MgZnInSn (P3m1) / SOGGA / formation enthalpy 0.0 eV/atom
chalcopyrite AIS (I-42d) / PBEsol on HSE06 bands + SOC / isotropically averaged electron mobility μ$_{e}$ at 300 K 487.9 cm²/Vs / electron mobility (⊥ c, 300 K) 489.8 cm²/Vs / μ$_{n}$ (∥ c, T = 300 K) 484.0 cm²/Vs / one-third of the trace of the hole mobility tensor at 300 K 38.73 cm²/Vs / basal-plane hole mobility at 300 K 31.52 cm²/Vs / hole mobility along the c axis at 300 K 53.14 cm²/Vs [lab value: electron mobility = 150 cm²/(V s) (single crystal, 4e+15 carriers per cm³, n-type, annealed under S or Se deficiency), electron mobility = 64 cm²/(V s) (single crystal, 4e+15 carriers per cm³, 295 K, Hall mobility, Hall effect), electron mobility = 150 cm²/(V s) (chalcopyrite, 4e+15 carriers per cm³, 298 K, n-type, annealed under minimum S or Se pressure)]
Ni$_{5}$SiP (P4/mmm) / PBEsol / DOS near E$_{F}$ (about ±0.2 eV) 0.575 states/eV per atom / shear modulus (VRH average) 88.52 GPa / isotropic Young's modulus in the Voigt–Reuss–Hill (VRH) scheme 235.1 GPa / elastic stiffness c11 335.2 GPa / elastic stiffness c12 157.4 GPa / elastic stiffness c13 187.1 GPa
β-HgS (F-43m), +2% biaxial strain in the (001) plane / LDA+SOC (remark: doubtful: so small a gap may close between the k-points) / theoretical electronic band gap 0.0 eV [lab value: HgS (F-43m): optical gap = 0.54 eV (film, absorption edge from transmission and reflection)]